First-principles data

With GGA-PBEsol, we obtain for In$_{3}$Al$_{2}$GaSb$_{6}$ (C2) a calculated band gap of 0.20 eV. Calculations on PbCl2-type ThS$_{2}$ with DFT-LDA yield a calculated band gap of 0.71 eV. Calculations on a sheet of SnSb2Se2Te2 (R3m) (1 layer) with rVV10 yield a calculated band gap of 0.33 eV. Calculations on a (001)-oriented slab of Fe (~9 Å thick) with LDA (VWN) yield a calculated band gap of 0.00 eV. Calculations on In$_{2}$S$_{2}$Se (C2) with r²SCAN+D3(BJ) yield a calculated band gap of 0.31 eV. Calculations on KSnAs(10$\bar{1}$0) surface (P6$_{3}$mc) (film 3.6 angstroms in thickness) with DFT-LDA yield a calculated band gap of 0.67 eV. As measured, bulk KSnAs (P63mc) has an optical gap of 0.65 eV (from a Tauc plot for an indirect gap, at an unstated temperature, by diffuse reflectance). With DFT-LDA, we obtain for WTe2 (R3m) a calculated band gap of 0.84 eV. When WTe2 (1T' monolayer, Pmn21) is measured, the band gap is 0.06 eV (monolayer, film, ARPES). With HSE, we obtain for CaCd$_{2}$As$_{2}$(11$\bar{2}$0) surface (P$\bar{3}$m1) (film 8.7 angstroms in thickness) a calculated band gap of 1.07 eV.